| Crystal | Space group | System | Theory | Remark | Result | expt. |
|---|---|---|---|---|---|---|
| rock-salt CHf | Fm3̄m | -1.5% [001] uniaxial strain | DFT-PBE | - | resistivity times mean free path, ρλ (along c) 27.64 10⁻¹⁶ Ω m²; energy relative to the unstrained cell 4.346 meV/atom; uniaxial stress, positive in tension -7.596 GPa | - |
| lithium niobite (LiNbO₂) | - | +0.75% biaxial strain parallel to (0001) | GW (G0W0@PBE) | - | theoretical smallest direct gap 2.383 eV | - |
| MgZn2O3 | I4/mmm | - | DFT (LDA) | - | theoretical smallest direct gap 2.998 eV | MgZn2O3 (alloy, P63mc): band gap = 3.99 eV (film, optical transmission) |
| Si₄TaW | P4/mmm | - | DFT (LDA) | doubtful: it includes the strain energy of another functional's geometry | formation energy -0.47 eV/atom | - |